{"formula": "NbAs", "sg": "I41md, No. 109", "xc": "r2SCAN meta-GGA", "surface energy of the lowest termination of the easiest face [J/m²]": 1.65, "work function of the lowest termination of the easiest face [eV]": 4.67}
{"formula": "La2Y5Hf6N15", "sg": "Cm, No. 8", "xc": "TASK", "computed excess of the least direct gap over the band gap in TASK [eV]": 0.26}
{"formula": "(100)-oriented CaScGaO4 surface", "sg": "Pnma, No. 62", "xc": "r2SCAN meta-GGA", "surface energy [J/m²]": 1.3}
{"formula": "Cu16Cd8RuSi7Te8S24", "sg": "Cm, No. 8", "xc": "r²SCANh", "volume [Å³ per atom]": 21}
{"formula": "TlBa2ReO6", "sg": "I4/m, No. 87", "xc": "r2SCAN meta-GGA", "volume [Å³ per atom]": 17}
{"formula": "Co2Ge3SbO12", "sg": "P21", "xc": "r²SCAN+U", "density [g/cm³]": 6.40, "energy above competing phases [meV/atom]": 95}
{"formula": "(10-11)-oriented BaBeSi surface", "sg": "P63/mmc, No. 194", "xc": "r²SCAN+rVV10", "work function [eV]": 2.6}
{"formula": "Ta3V10S25", "sg": "P-3m1, No. 164", "xc": "r2SCAN meta-GGA", "bulk modulus [GPa]": 38}
{"formula": "Cu7S4", "sg": "P1", "case": "element: Cu, temperature: 500, vacancies: 0", "xc": "PET-MAD corrected by r²SCAN, by classical dynamics", "log10 of Cu's tracer diffusion coefficient (or its upper limit) at 500 K in the perfect crystal, in dynamics under a potential corrected by DFT [cm²/s]": -5.57, "activation energy of Cu's diffusion in the perfect crystal, in dynamics under a potential corrected by DFT [eV]": 0.21}
{"formula": "(011)-oriented PbSeO4 surface", "sg": "C2/c, No. 15", "xc": "r²SCAN+rVV10", "surface energy [J/m²]": 0.5}
{"formula": "TiBeB", "sg": "P63/mmc", "xc": "r2SCAN meta-GGA", "density [g/cm³]": 3.87, "energy above competing phases [meV/atom]": 87, "cohesive energy [eV/atom]": 5.48, "states at Fermi level [per eV per atom]": 0.29}
{"formula": "PdCu5Sb3", "sg": "Pmmn, No. 59", "xc": "r2SCAN meta-GGA", "net moment [μB per atom]": 0.0}
{"formula": "K3BaTa2W2O12", "sg": "Pn-3m, No. 224", "xc": "r2SCAN meta-GGA", "density [g/cm³]": 7.71, "energy above competing phases [meV/atom]": 48, "cohesive energy [eV/atom]": 6.22, "states at Fermi level [per eV per atom]": 0.20}
{"formula": "Cs6K3Al3H4F14", "sg": "Immm, No. 71", "xc": "r2SCAN meta-GGA", "density [g/cm³]": 4.02, "energy above competing phases [meV/atom]": 7, "cohesive energy [eV/atom]": 4.06}
{"formula": "Hg2Ta2O7 pyrochlore", "observed": "band gap 1.8 eV (n-type electrode)", "xc": "HSE06 hybrid DFT", "computed least direct gap [eV]": 2.73, "computed band gap with spin-orbit coupling [eV]": 2.01}
{"formula": "CsIn3Br6", "sg": "Pnnm, No. 58", "xc": "HSE06 hybrid DFT", "computed least direct gap [eV]": 2.53}
{"formula": "Ru2NbO6", "sg": "P-421m", "xc": "r2SCAN meta-GGA", "volume [Å³ per atom]": 11}
{"formula": "Th2Ta2C3", "sg": "C2/m", "case": "(31-1) surface", "xc": "DFT (PBEsol)", "work function [eV]": 3.0}
{"formula": "HfMo6S14I4Br2Cl6", "sg": "C2/m, No. 12", "xc": "r²SCAN+D4", "energy of formation [eV per atom]": -0.9}
{"formula": "(0001)-oriented Rh2PtSn surface", "sg": "R-3m, No. 166", "case": "sites: 2", "xc": "the study of adsorption in the RPA (on RPBE's orbitals and structures)", "energy of CO on one atom less that at its best other site, in the RPA [eV]": 0.04}
{"formula": "hexagonal Ta2N", "sg": "P-31m, No. 162", "case": "isolated Zn solute atom", "xc": "r2SCAN meta-GGA", "heat of solution of Zn on Ta's site [eV]": 1.92, "heat of solution of Zn on Ta's site at saturation [eV]": 2.07, "change of volume by one atom of Zn on Ta's site [Å³]": -0.5, "binding energy of Zn on Ta's site with a vacancy [eV]": 0.91}
{"formula": "Ba23Sr6BeO30", "sg": "P1, No. 1", "xc": "PBE0", "computed band gap [eV]": 4.4}
{"formula": "SrGeO3", "sg": "P-1, No. 2", "xc": "an estimate of Ce³⁺'s light (r²SCAN+U ΔSCF and a learned potential's force constants, scaled to measurement)", "estimated energy of Ce³⁺'s 5d-4f emission [eV]": 3.21}
{"formula": "monoclinic Sr2ZnWO6", "xc": "HSE06 hybrid DFT", "computed least direct gap [eV]": 4.78}